Computed values

As measured, SbBr3 (P212121) has a volume of 34.39 Å³/atom (diffraction). SbBr3 (R3) was studied in r2SCAN+D3, where its V/N equals 36.1 Å³ per atom.
Mg₂RhPt (Fm3̄m) was studied in r²SCAN, where its V/N equals 15.0 Å³ per atom.
Nb₃GeH (P4₂/mmc) was studied in r²SCAN, where its V/N equals 14.3 Å³ per atom.
Within r2SCAN+rVV10, Rb₂AgAs (Cmcm) is found to have a V/N of 32.1 Å³ per atom.
CdSb₂S₃I₂ (C2/m) was studied in r2SCAN+D4, where its V/N equals 30.0 Å³ per atom.
Zr₂TaCN₂ (R3m) was studied in r²SCAN, where its V/N equals 11.9 Å³ per atom.
Within r²SCAN, Cs₂LiAlCl₆ (Fm3̄m) is found to have a V/N of 25.8 Å³ per atom.
Within r2SCAN+D4, BiCO₂I₃ (P4/mmm) is found to have a V/N of 32.9 Å³ per atom.
KPdH₂ (Cmcm) was studied in r²SCAN, where its V/N equals 16.8 Å³ per atom.
L12 FePd₃ was studied in r²SCAN, where its V/N equals 14.4 Å³ per atom.
Within r²SCAN, Ca₄InSb (Pmn2₁) is found to have a V/N of 32.5 Å³ per atom.
Ta2Ni3Ge (P63/mmc) was studied in r²SCAN, where its V/N equals 13.2 Å³ per atom.
K₂NaInF₆ (Fm3̄m) was studied in HSE, where its V/N equals 16.0 Å³ per atom.
scandium oxide chloride (R3̄m) was studied in r2SCAN+rVV10, where its V/N equals 16.2 Å³ per atom.
Zr₇Sn (P4/mmm) was studied in r²SCAN, where its V/N equals 22.9 Å³ per atom.
Within r²SCAN, filled skutterudite ThPt₄Ge₁₂ is found to have a V/N of 18.9 Å³ per atom.
In experiments on LiAuI4 (P21/c), the volume is 33.09 Å³/atom (diffraction). LiAuI4 (P21/c) was studied in r2SCAN+rVV10, where its V/N equals 33.2 Å³ per atom.
As measured, LiGaSe2 (Pna21) has a volume of 22.98 Å³/atom (diffraction). Within r²SCAN, orthorhombic lithium gallium diselenide is found to have a V/N of 23.4 Å³ per atom.
Ba₃TiO₅ (Amm2) was studied in r²SCAN, where its V/N equals 16.7 Å³ per atom.
As measured, ZrHg (P4/mmm) has a volume of 20.65 Å³/atom (diffraction). Within r²SCAN, ZrHg (P4/mmm) is found to have a V/N of 21.4 Å³ per atom.
When SnTe (Fm-3m) is measured, the volume is 31.11 Å³/atom (diffraction). NaCl-type stannous telluride was studied in vdW-DF-cx, where its V/N equals 31.4 Å³ per atom.
Within r²SCAN, LiHg(BF₄)F₂ (P1) is found to have a V/N of 14.3 Å³ per atom.
Within r²SCAN, Li₈MgNp₂O₁₂ (P1̄) is found to have a V/N of 10.0 Å³ per atom.
Within r²SCAN, CaEr₄Sn₄Te₁₁ (C2/m) is found to have a V/N of 33.5 Å³ per atom.